Calculated properties

Calculations on monoclinic ordered ZnS0.5Se0.5 (space group Cm) (ε_[100] = -0.5%, uniaxial) with MS2 yield a hole mass (harmonic mean over directions) of 0.386 m_e.
Calculations on Mn2CuNiSe4 (space group P-42m) with DFT-PBEsol yield a density of states within about 0.2 eV of the Fermi level of 0.493 states/eV per atom, a spin polarisation near the Fermi level of 96.82 % and a largest spin moment on one atom of 3.388 μB.
With PET-MAD-S 1.6 (machine-learned potential), we obtain for tetragonal HfTiNbSn (space group P4mm) a volume of 19.6 Å³ per atom.
Calculations on trigonal CoNi3Cu2 (space group P-3m1) with DFT-PBEsol yield a volume of 10.7 Å³ per atom.
Calculations on tetragonal ordered Cs0.5Rb0.5HCl2 (space group I422) (at 1 GPa) with MACE-MPA-0 (machine-learned potential) yield a volume of 27.5 Å³ per atom.
With MACE-MPA-0 (machine-learned potential), we obtain for orthorhombic NbCoSi (space group Imma) a bulk modulus of 270 GPa.
With DFT-r2SCAN, we obtain for trigonal Lu2O (space group P-3m1) a volume of 18.5 Å³ per atom.
Calculations on MgZn3Se4 (space group P-43m) with evGW@r2SCAN yield a computed smallest direct gap of 3.168 eV.
Calculations on Na2SiN2 (space group C2/m) with PET-OMat-S+D3(BJ) (machine-learned potential) yield a lowest optical phonon at the zone centre (negative if imaginary) of 125.4 cm⁻¹.
Calculations on orthorhombic AgPt2CoAl4 (space group Cmmm) with DFT-r2SCAN yield a density of 9.842 g/cm³, a mean distance to the nearest neighbour of 2.575 Å, a lattice constant a of 6.335 Å, a lattice constant b of 8.478 Å, a lattice constant c of 4.178 Å and a mean distance from the Ag site to its 12 nearest neighbours of 2.783 Å.
With DFT-PBEsol, we obtain for tetragonal TiCoPtAl (space group P4222) a density of states within about 0.4 eV of the Fermi level of 0.891 states/eV per atom.
With DFT-PBEsol, we obtain for MnCo4Pd (space group P3m1) (remark: doubtful) a density of 9.892 g/cm³, a mean distance to the nearest neighbour of 2.415 Å, a lattice constant a of 2.526 Å, a lattice constant c of 12.06 Å and a mean distance from the Mn site to its 12 nearest neighbours of 2.511 Å.
Calculations on a sheet of Ge2SeTe (-1.5% biaxial strain in its plane) with vdW-DF-cx yield an energy relative to the unstrained cell of 4.180 meV/atom and a mean in-plane stress, positive in tension of -1.006 N/m.
With DFT-PBEsol, we obtain for tetragonal La2Li3AlSn4 (space group P-4m2) a reflectance at 589 nm of 52.39 %, a refractive index at 589 nm of 3.951, an extinction coefficient at 589 nm of 2.947, a refractive index at 193 nm of 0.725 and an extinction coefficient at 193 nm of 2.083.
With SevenNet-l3i5 (machine-learned potential), we obtain for trigonal KTlZn2Bi2 (space group P-3m1) a volume of 31.8 Å³ per atom.
With DFT-r2SCAN, we obtain for monoclinic Co3Ru2Si5 (space group C2/m) a formation energy of -0.39 eV per atom.
Calculations on Mn2Te (space group Cmcm) with PBEsol+DMFT (remark: not the ground state) yield a largest lasting moment of a d shell in the paramagnet of 3.086 μB and a largest instantaneous moment of a d shell of 3.368 μB.
Calculations on hexagonal ScSeF (space group P63mc) with DFT-PBEsol yield a computed smallest direct gap of 1.782 eV.
Measurements on LaF3 (P-3c1) find a band gap of 11.2 eV (at an unstated temperature). With DFT-PBEsol, we obtain for hexagonal LaF3 (lanthanum fluoride) (space group P63/mmc) a computed band gap of 6.21 eV.
With DFT-r2SCAN, we obtain for tetragonal FeAlGe (space group P4/nmm) a volume of 14.1 Å³ per atom.
With DFT-HSE06, we obtain for trigonal ScAgSe2 (space group P3m1) a volume of 24.0 Å³ per atom.
Calculations on PbInN (space group P4/nmm) with revTPSS yield a density of states within about 0.2 eV of the Fermi level of 0.340 states/eV per atom.
With DFT-r2SCAN, we obtain for rhombohedral HfTa3Nb3C7 (space group R3m) (at 2.5 GPa) a lattice constant a of 3.171 Å, a lattice constant c of 54.36 Å, a density of 11.41 g/cm³, a mean distance to the nearest neighbour of 2.231 Å, a shortest distance from Ta to its first shell of neighbours of 2.216 Å and a longest distance from Ta to its first shell of neighbours of 2.242 Å.
With DFT (LDA), we obtain for trigonal Cd6SSe4Te (space group P3m1) (remark: doubtful: it includes the strain energy of another functional's geometry) a formation energy of -0.44 eV per atom.